Simulation summary

Compound & Space group & Case & experiment & Theory & Remark & Result \\
\hline
ScGa2AlN4 & P2/m & - & - & r²SCAN & - & average volume per atom 10 Å³/atom \\
Ca3Cd & Pm-3m & - & - & r2SCAN+SOC & doubtful & average band velocity magnitude at EF 3.200 10⁵ m/s \\
CaBe2PAs & I4mm & - & - & PET-OMAD-S (machine-learned potential) & - & average volume per atom 16 Å³/atom \\
HfZrSe3Te & P3m1 & -1.5% uniaxial deformation along [1-100] & - & r2SCAN+D3(BJ) & - & lowest q = 0 optical phonon frequency ν_opt (minus sign if imaginary) 21.57 cm-1 \\
Ti5Pd & P4/mmm & - & - & r²SCAN & - & average volume per atom 17 Å³/atom \\
Li2AgAs & P63/mmc & - & - & HSEsol & - & calculated band gap Eg 0.0 eV \\
CaGa2Se4 & P-42m & - & CaGa2Se4 (Fddd): volume 25.00 Å³/atom (diffraction) & HISS & - & average volume per atom 29 Å³/atom \\
Eu2HfZrP4 & P2/m & - & - & r²SCAN & not the ground state & net magnetization 1.7 μB/atom \\
2H-WS2 & - & shear strain of +6.75% between the [0001] and [1-100] directions & - & PET-MAD-S 1.6+D3(BJ) (machine-learned potential) & - & lowest q = 0 optical phonon frequency ν_opt (minus sign if imaginary) 16.58 cm-1 \\
LaNiAl2 & Cmcm & - & - & PET-OMat-S (machine-learned potential) & - & G_VRH 37.74 GPa; aggregate Young's modulus Y (VRH) 97.32 GPa; Voigt-Reuss-Hill Poisson ratio ν_VRH 0.289; longitudinal acoustic velocity (polycrystalline average) 4.914 km s⁻¹; polycrystalline transverse sound velocity 2.676 km s⁻¹; elastic Debye temperature θD 328.4 K \\
CaTlSbBr2Cl4 & C2 & under uniaxial strain of +3% in the [001] direction, other dimensions fixed & - & HSE & - & calculated band gap Eg 3.7 eV \\
ordered GaP0.25As0.75 & I-42m & - & - & r²SCAN & - & ρ 5.025 g/cm³; mean nearest-neighbor separation 2.403 Å; cell length a 5.611 Å; unit cell dimension c 11.22 Å; mean bond length between the Ga site and its 4 nearest neighbours 2.430 Å \\
zinc-blende BP & F-43m & -3% equibiaxial strain in (110) & unstrained BP (F-43m): volume 11.77 Å³/atom (diffraction) & TM & - & average volume per atom 11 Å³/atom \\
SrCaAuBi & F-43m & - & - & RPA@r2SCAN & - & E_form -0.9 eV atom⁻¹ \\
Co4Ga3Ge & P4/mmm & +0.5% uniaxial deformation along [110] & - & PET-OMat-S (machine-learned potential) & - & E(ε) − E(0) 0.099 meV atom⁻¹; uniaxial stress σ (positive in tension) 0.577 GPa \\
BaTi2Ir2 & I4/mmm & - & - & GGA-PBEsol & - & E_form -0.5 eV atom⁻¹ \\